Computed values

The (11-20) surface of rhombohedral KO3I in R3m (6.2 Å film) was studied in PBEsol+D3(BJ), where its calculated lowest direct bandgap equals 3.349 eV. Measurements on bulk KO3I (P1) find an optical gap of 4.02 eV (single crystal, 298 K, optical absorption edge).
a PbZrO4(110) slab in I4_1md (9.8 Å thick) was studied in r²SCAN+rVV10, where its calculated lowest direct bandgap equals 1.723 eV.
The (11-20) surface of RbNaHgF6 in P312 (8.8 Å film) was studied in HSEsol, where its calculated lowest direct bandgap equals 0.260 eV.
A (11-20)-oriented surface of strontium digermanide (SrGe2) in R-3m (8.2 Å thick) was studied in HSE06 (remark: doubtful: the gap is so narrow that the bands may be crossed or inverted), where its calculated lowest direct bandgap equals 0.265 eV.
Within HSE06, a (010)-oriented surface of thallous triiodide (TlI3) in Pnma (12.4 Å thick) is found to have a calculated lowest direct bandgap of 2.596 eV.
a TiBa2S3Se(010) slab in Immm (4.9 Å thick) was studied in PBEsol, where its calculated lowest direct bandgap equals 1.359 eV.
a CdTlSb(010) slab in Pnma (7.4 Å thick) was studied in rMS-RPBEl, where its calculated lowest direct bandgap equals 0.557 eV.
The (001) surface of monoclinic NaSbS2 in C2/c (11.3 Å film) was studied in HSEsol, where its calculated lowest direct bandgap equals 1.393 eV. Experiment gives NaSbS2 (alloy, Fm-3m) a smallest direct gap of 2.0 eV (film, optical absorption).
SiBiTe3 in P-31m was studied in rVV10, where its calculated lowest direct bandgap equals 0.478 eV. In experiments on SiBiTe3 (R-3), the band gap is 0.25 eV (infrared absorption edge).
Within HSE06@PBE, the (010) surface of KCNS in Pbcm (13.1 Å film) is found to have a calculated lowest direct bandgap of 5.375 eV.
a CaCs2I4(100) slab in I4/mmm (12.1 Å thick) was studied in HISS, where its calculated lowest direct bandgap equals 5.181 eV.
a SnGe3(010) slab in Imm2 (slab thickness 13.7 Å, H-passivated) was studied in HSE06 (remark: doubtful), where its calculated lowest direct bandgap equals 0.213 eV.
a BiCuBa(11-20) slab in P-6m2 (11.6 Å thick) was studied in v2-sregTM (remark: doubtful: the gap is so narrow that the bands may be crossed or inverted), where its calculated lowest direct bandgap equals 0.138 eV.
Within HSE06, a ZnCdMg2Se4(010) slab in Cm (8.3 Å thick) is found to have a calculated lowest direct bandgap of 3.164 eV.
A 2D slab of CoI3 in C2/m (layer count 2) was studied in rVV10, where its calculated lowest direct bandgap equals 0.730 eV.
a Zn3Mg2S5(100) slab in I-4m2 (5.8 Å thick) was studied in r²SCAN, where its calculated lowest direct bandgap equals 2.767 eV.
A (100)-oriented surface of indium orthoarsenate (InAsO4) in I4_1/amd (10.3 Å thick) was studied in HSE06, where its calculated lowest direct bandgap equals 3.697 eV.
a SrLi2GeS4(100) slab in I-42m (13.0 Å thick) was studied in r²SCAN, where its calculated lowest direct bandgap equals 2.679 eV. Experimentally, bulk SrLi2GeS4 (tetragonal, I-42m) has a band gap of 3.75 eV.
Within HSE06, Li2CaBr4 in C2/m is found to have a calculated lowest direct bandgap of 5.927 eV.
Within HSE12, a SrSbO2Cl(100) slab in Cmcm (11.3 Å thick) is found to have a calculated lowest direct bandgap of 3.187 eV.
a Cd2MgSTe2(11-20) slab in P3m1 (4.4 Å thick) was studied in HSE06, where its calculated lowest direct bandgap equals 3.168 eV.
Within HSEsol, Sc2InN3 in Pmmn is found to have a calculated lowest direct bandgap of 2.056 eV.
BiSc2SbO8 in Cmmm was studied in TM, where its calculated lowest direct bandgap equals 0.805 eV.
Sr3SiCl2 in Immm was studied in HSE06, where its calculated lowest direct bandgap equals 0.673 eV.